Calculated properties

| crystal | symmetry | case | functional | remark | result | measured |
|---|---|---|---|---|---|---|
| tetragonal NbRu2Cu | P4/mmm | - | DFT (LDA) | - | density of states within about 0.2 eV of the Fermi level 1.036 states/eV per atom; mean Fermi velocity 3.110 10⁵ m/s | - |
| Mg3RhGa2 | Immm | +1% uniaxial strain along [100] | mTASK | - | density of states within about 0.2 eV of the Fermi level 0.399 states/eV per atom | - |
| cubic SnS2 | Fd-3m | uniaxial strain ε = -1.2% along [001] | DFT-r2SCAN | - | volume 24 Å³ per atom | - |
| trigonal LiCdSBr | P3m1 | - | DFT-PBEsol | - | elastic constant C33 45.25 GPa; elastic constant C44 8.40 GPa; Poisson's ratio (Hill average) 0.363; longitudinal speed of sound in a polycrystal 3.644 km/s; transverse speed of sound in a polycrystal 1.692 km/s; elastic Debye temperature 194.2 K | - |
| orthorhombic TaVAl | Imma | - | DFT-PBEsol | - | longitudinal speed of sound in a polycrystal 5.824 km/s; transverse speed of sound in a polycrystal 3.300 km/s; elastic Debye temperature 441.8 K | - |
| NbFeSb | F-43m | - | evGW0@r²SCAN | - | calculated band gap 0.2 eV | band gap = 0.41 eV (room-temperature FTIR reflectance) |
| trigonal ordered Si0.5Ge0.5 | P3m1 | pressurized to 1.5 GPa | DFT (LDA) | - | volume 20 Å³ per atom | - |
| tetragonal Ti2Ag | I4/mmm | - | PBEsol+DMFT | - | largest lasting moment of a d shell in the paramagnet 0.113 μB; largest instantaneous moment of a d shell 1.680 μB; mass enhancement of the quasiparticles 1.176 | - |
| trigonal Zr2TiHfN4 | P3m1 | - | PET-OMat-S (machine-learned potential) | - | elastic constant C44 96.00 GPa; Poisson's ratio (Hill average) 0.264; longitudinal speed of sound in a polycrystal 6.959 km/s; transverse speed of sound in a polycrystal 3.939 km/s; elastic Debye temperature 578.8 K | - |
| trigonal HfZr3STe7 | P3m1 | - | DFT-r2SCAN | - | density of states within about 0.4 eV of the Fermi level 0.247 states/eV per atom | - |
| CsCl-type LuHg | - | - | PET-OMAD-S (machine-learned potential) | - | shear modulus (Hill average) 28.50 GPa; Young's modulus (Hill average) 75.92 GPa; elastic constant C11 100.6 GPa; elastic constant C12 62.76 GPa; elastic constant C44 37.53 GPa; Poisson's ratio (Hill average) 0.332 | - |
| tetragonal SrAl2S4 | I422 | +0.8% equibiaxial strain in (110) | DFT-HSE06 | - | calculated smallest direct gap 4.995 eV; energy relative to the unstrained cell 0.888 meV/atom; mean in-plane stress, positive in tension 0.744 GPa | - |
| hexagonal TaZrCGe | P-6m2 | at the lattice parameters of HfZrCGe | TM | - | density of states within about 0.2 eV of the Fermi level 0.564 states/eV per atom | - |
| trigonal Ta2W2MoN5 | P3m1 | uniaxial strain ε = +0.8% along [0001] | DFT-HSE06 | - | density of states within about 0.2 eV of the Fermi level 0.362 states/eV per atom; energy relative to the unstrained cell 1.452 meV/atom; uniaxial stress, positive in tension 4.576 GPa | - |
| FeRh4Ge3 | P4/mmm | - | HSEsol | - | magnetic moment 0.5 μB per atom | - |
| hexagonal ZnO | P6_3mc | -1% equibiaxial strain in (11-20) | DFT-r2SCAN | - | lowest optical phonon at the zone centre (negative if imaginary) 29.71 cm⁻¹ | - |
| monoclinic Ge2Bi2TeSe5 | Cm | - | HSE06+D3(BJ) | - | calculated band gap 0.9 eV | - |
| orthorhombic Co2InB2 | Cmmm | - | DFT-PBEsol | - | volume 10 Å³ per atom | - |
| orthorhombic CaO | Cmcm | - | MACE-MPA-0+D3(BJ) (machine-learned potential) | - | energy relative to the rocksalt structure 100.3 meV/atom | - |
| alpha-AgGaO2 | - | sheared by +4.5% between the [1-100] and [11-20] axes | DFT-r2SCAN | - | energy relative to the unstrained cell 6.338 meV/atom; shear stress 3.755 GPa | - |
| orthorhombic SiTeS | Ima2 | - | AFQMC | - | cohesive energy 3.769 eV/atom | - |
| LiBeAs | P4/nmm | -1.5% biaxial strain in the (100) plane | DFT (LDA) | - | calculated smallest direct gap 1.170 eV | - |
| trigonal LaZrCo2Ge2 | P-3m1 | - | SevenNet-0 (machine-learned potential) | without LO-TO splitting | highest zone-center phonon 184 cm⁻¹ | - |
| Hf3TaCN3 | Pmmm | - | DFT (LDA) | - | formation energy -1.9 eV per atom | - |